When unstrained TiO2 (Pnma) is measured, the volume is 11.43 Å³/atom (diffraction). Calculations on ramsdellite TiO₂ (Pnma, No. 62) (uniaxial [010] strain of -1.5%) with GFN1-xTB (tight binding) yield an average volume per atom of 9.8 Å3/atom.

With vdW-DF-C09, we obtain for ZnPt₆Fe (P4/mmm, No. 123) a theoretical electronic band gap of 0.00 eV.

Calculations on Co3PtPd3Al (C2/c) with PET-OMat-S (machine-learned potential) yield an average volume per atom of 13.6 Å3/atom.

With WC, we obtain for LaBaS₂Br (P4/nmm, No. 129) a theoretical electronic band gap of 0.00 eV.

With PBEsol, we obtain for Ni₇Co₂Fe₃ (C2, No. 5) ((001) plane strained biaxially by -2%) a mean density of states in a window of roughly ±0.4 eV centred on EF of 0.852 states/eV per atom, an electron spin polarization in an energy window around EF of -42.71 %, a maximum atom-resolved spin moment of 2.693 μB, a strain-induced change in total energy of 13.42 meV per atom and a mean biaxial stress (tension positive) of -10.96 GPa.

As measured, GeS2 (I-42d) has a volume of 22.88 Å³/atom (diffraction). With MS-PBEl, we obtain for GeS2 (Fd-3m) an average volume per atom of 20.1 Å3/atom.

With r2SCAN, we obtain for B₃Al₄As₆Bi (Imm2, No. 44) a formation energy per atom of -0.08 eV/atom.

With HSE06, we obtain for VMo₃Se₃Te₅ (P3m1, No. 156) (at 1.5 GPa) a theoretical electronic band gap of 0.00 eV.